B-type yttrium sesquioxide, Sr atom occupying an Y lattice site (Sr_Y) (site 2 of 3), 1 in every 12 substituted by PET-OMat-S (machine-learned potential) => ΔE_sub 3.5 eV
Na4FeO3 (Cc), neutral interstitial H (H_i), periodic cell with 48 atoms by DFT-PBEsol => calculated largest eigenvalue gap in the neighborhood of the Fermi level 0.290 eV
KLaS2 (R-3m), Ti substituting for La, 1 in 7 by DFT-HSE06 => calculated largest eigenvalue gap in the neighborhood of the Fermi level 2.458 eV, calculated energy gap between occupied and unoccupied states 2.458 eV, net magnetic moment of the simulation cell (spin only) 1 μB, maximum spin magnetic moment on a single atom 0.917 μB [lab value: KLaS2 (R-3m): band gap = 3.82 eV (doped, band edge in photoluminescence excitation)]
YAu3Ga2 (P-1), neutral Ga vacancy (V_Ga) (next to 5 Au), periodic cell with 24 atoms by DFT-r2SCAN => mean density of states in a window of roughly ±0.4 eV centred on EF 0.374 states/eV per atom
Cs2Li3At5 (C2/m) by DFT-r2SCAN => E_form -1.6 eV per atom
ordered In0.2Al0.8P0.8Sb0.2 (R3m), neutral In on the Al site (In_Al) (site 4 of 4), periodic cell with 40 atoms by DFT-r2SCAN => calculated largest eigenvalue gap in the neighborhood of the Fermi level 0.630 eV, calculated energy gap between occupied and unoccupied states 0.630 eV
Sn3S2Se4, neutral Se on the Sn site (Se_Sn) (next to 4 S and 2 Se) in a sheet, periodic cell with 27 atoms by LAK => VBM depth below vacuum 6.4 eV
L12 Ni3Ge, Ru atom occupying a Ge lattice site (Ru_Ge), 1 in every 8 substituted by DFT-PBEsol => mean density of states in a window of roughly ±0.4 eV centred on EF 0.866 states/eV per atom, spin polarization P close to the Fermi level -4.21 %, net magnetic moment of the simulation cell (spin only) 2.661 μB, maximum spin magnetic moment on a single atom 0.900 μB
ZnCuSn2O6 (R3) by TASK => mean density of states in a window of roughly ±0.4 eV centred on EF 0.263 states/eV per atom, spin polarization P close to the Fermi level -99.94 %, maximum spin magnetic moment on a single atom 0.683 μB
La3Pd4Ge4 (C2/m), Si substituting for Ge (5-fold site), 1 in 12 by DFT-r2SCAN => unit cell dimension a 6.102 angstrom, unit-cell parameter b 25.09 angstrom, cell length c 4.261 angstrom, average of the 5 shortest interatomic distances from the doping site 2.449 angstrom, relative change in volume per atom -0.354 %
thallium(III) oxychloride (TlOCl), two-dimensional (2D) nanosheet by DFT-HSE06 => CBM depth below vacuum 6.2 eV
ScIn2AlN4 (Pm) by DFT-PBEsol => E_form -0.8 eV per atom
Pt5PdTe12 (C2/m), Se atom occupying a Te lattice site (Se_Te) (site 1 of 4), 1 in every 24 substituted by optB88-vdW => mean density of states in a window of roughly ±0.4 eV centred on EF 0.388 states/eV per atom
Y2Al (Pnma), (001) surface, 9.4 Å film by DFT-PBEsol => mean density of states in a window of roughly ±0.2 eV centred on EF 1.177 states/eV per atom
MnCu2Ga (Fm-3m), (110) surface, 8.3 Å film by DFT-PBEsol => specific surface energy 1.6 J m-2
La2Pd4Ge3As (P4mm), neutral As on the Ge site (As_Ge) (site 3 of 3), 30-atom supercell, referenced to the pure elements by rVV10 (remark: doubtful: it includes the strain energy of another functional's geometry) => defect formation enthalpy ΔHf 0.0 eV
Ru2CuAl3 (100) surface (Pmma), film thickness 10.4 Å by MS1 (remark: doubtful: it includes the strain energy of another functional's geometry) => specific surface energy 2.2 J m-2
Zr3V2C5 (R-3m), neutral Zr vacancy (Vac_Zr) (site 1 of 2), periodic cell with 40 atoms by WC => mean density of states in a window of roughly ±0.4 eV centred on EF 0.397 states/eV per atom
Al2BAs3 (010) surface (Imm2), film thickness 11.4 Å by DFT-HSE06 => CBM depth below vacuum 3.8 eV
In2BiSbTe4 (P2/m), P substituting for Te (next to 2 Bi, 3 In and 1 Sb), 1 in 16 by DFT-HSE06 => calculated energy gap between occupied and unoccupied states 0.000 eV
Ag3Al4 (R-3m) by v2-sregTM => calculated band gap Eg 0.0 eV
YRh2Zn2 (P4/mbm), (101) surface, 11.2 Å film by DFT-HSE06 => WF 3.3 eV
CaMgS2O8 (P-3m1) by MACE-MPA-0+D3(BJ) (machine-learned potential) => GH 29.74 GPa, E_Hill 78.59 GPa, c11 141.2 GPa, c12 77.64 GPa, c13 36.60 GPa, c33 99.90 GPa
NaGeP (P63mc), (11-20) surface, 7.2 Å film by DFT (LDA) => calculated band gap Eg 0.5 eV